Computed values

ZnAg2TiS4 in I-4
functional: MACE-MPA-0 (machine-learned potential)
elastic constant C44: 23.89 GPa
Hill-averaged Poisson ratio: 0.356
aggregate compressional wave velocity VP: 4.225 km/s
vt (polycrystal): 1.996 km/s
Debye temperature from elastic constants: 236.3 K

Sr3Ti2HfO9 (strontium titanium hafnium oxide) in P-3m1
functional: PBEsol
formation energy per atom: -3.29 eV/atom

Cu-Al compound CuAl5 in P2/m
functional: EAM (force field)
volume per atom: 15.9 A^3/atom

Pt-Cu compound Pt3Cu in P63/mmc
functional: r2SCAN
intrinsic resistivity at 300 K: 13.6 micro-ohm cm

Br1 Ca2 H2 I1 in P4mm, same cell size and shape as Sr2H2BrI
functional: r²SCAN+D3(BJ)
theoretical band-gap energy: 3.55 eV

Zr-Al compound Zr2Al in I4/mcm
functional: r2SCAN
crystal density: 5.515 g cm⁻³
average nearest-neighbour interatomic distance: 2.852 Å
a: 6.818 Å
cell length c: 5.426 Å
Al-site bond length averaged over the 10 nearest neighbours: 2.882 Å
experimental value: a = 6.854, c = 5.501 Å (powder, X-ray diffraction); Zr2Al (phase not stated): density 5.654 g/cm³ (X-ray density)

Br1 F2 Rb1 in P63/mmc, under biaxial strain of -1% in the (0001) plane
functional: r2SCAN
remark: without LO-TO splitting
top zone-centre optical mode: 504 1/cm

Sb2 Se1 in P4/nmm
functional: r²SCAN+D3(BJ)
formation energy per atom: 0.13 eV/atom

ordered HfPtZn0.75Hg0.25 in P-1
functional: r2SCAN
DOS near EF (about ±0.4 eV): 0.378 states/eV per atom
Γ-point frequency of the computational cell's topmost phonon branch: 213.4 1/cm

BaAgGe3 (barium silver germanide) in I4mm
functional: r2SCAN
volume per atom: 23.0 A^3/atom

Ba4 Br4 I1 P1 in Cm
functional: PBEsol
Debye temperature from elastic constants: 146.0 K

3R-CuInO2, +2.4% shear deformation between [11-20] and [1-100]
functional: HSE06
average nearest-neighbour interatomic distance: 1.921 Å
minimum distance from O to its nearest neighbors: 1.838 Å
largest O–ligand distance in the first coordination shell: 1.838 Å